Simulation summary

Task: estimate the r2SCAN+D3(BJ) result for a (100)-oriented surface of stishovite (SiO2) (10.6 Å thick).
Answer: VBM depth below vacuum 9.07 eV
Measurements on SiO2 (amorphous) find an ionisation energy of 9.4 eV.

Task: estimate the HSE06@PBE result for trigonal Al2PAs (11-20) (space group P3m1) (4.0 Å thick).
Answer: VBM depth below vacuum 6.28 eV

Task: estimate the HSE06@PBE result for tetragonal HfGeO4 (100) (space group I-4m2) (5.8 Å thick).
Answer: VBM depth below vacuum 7.74 eV

Task: estimate the PBE+D4 result for cubic InN (110) (8.9 Å thick).
Answer: VBM depth below vacuum 5.20 eV

Q: What does LDA give for a sheet of trigonal HfSSe (space group P3m1) (2 layers thick)?
A: The VBM depth below vacuum is 5.93 eV.

Q: What does optB88-vdW give for a sheet of orthorhombic GeS (3 layers thick)?
A: The VBM depth below vacuum is 5.15 eV.
When GeS (orthorhombic (GeS-type, Pnma)) is measured, the ionisation energy is 5.7 eV (photoemission).

Q: What does TPSS give for the (110) surface of rock-salt RbH (space group Fm-3m) (12.6 Å film)?
A: The VBM depth below vacuum is 3.27 eV.

Q: What does HSE06+D3(BJ) give for rhombohedral CdHgSeTe (11-20) (space group R3m) (4.5 Å thick)?
A: The VBM depth below vacuum is 5.80 eV.